DFT-r2SCAN gives CdLiCsSe2 (space group No. 119) a mean atomic volume of 29 Å^3/atom.

DFT-r2SCAN predicts that Bi2EuLi3 (space group No. 164) has a density of 6.75 g/cc, an E_compound − E_competing phases of 17 meV per atom, an atomization energy per atom of 2.68 eV per atom and a DOS at the Fermi level of 0.62 per eV per atom.

HSEsol gives MoSCl (space group No. 216) an E_f of -1.1 eV per atom.

DD-r2SCANH with spin-orbit coupling gives PbLi2GeS4 (space group No. 121) a calculated energy band gap of 2.5 eV. Experimentally, it has a band gap of 2.41 eV.

r2SCAN+rVV10 predicts that Sc3Pt2Cs3S10 (space group No. 8) has a magnetic moment per atom of 0.0 μ_B/atom.

r2SCAN+U predicts that Na4FeI6F (space group F-43m) has a mean atomic volume of 41 Å^3/atom.

DFT-r2SCAN predicts that Al2TeO6 (space group No. 146) has a calculated energy band gap of 3.7 eV.

DFT-r2SCAN gives TcTiPb2O6 (space group No. 6) an E_f of -2.0 eV per atom.